DFT results

We ran MGGAC on 1T-palladium ditelluride (+1.5% biaxial strain in the (10-10) plane) and found that its calculated electronic band gap is 0.00 eV. Experiment gives unstrained PdTe2 (P-3m1) a band gap of 0 eV (a metal, no gap).

When SeTe (C2/m) (-1% biaxial strain in the (001) plane) is calculated with HSE06+D3(BJ), the calculated electronic band gap is 0.00 eV. Measurements on unstrained Se0.5Te0.5 (alloy, P3121) find an optical gap of 0.75 eV (approximate, nominal composition, optical absorption).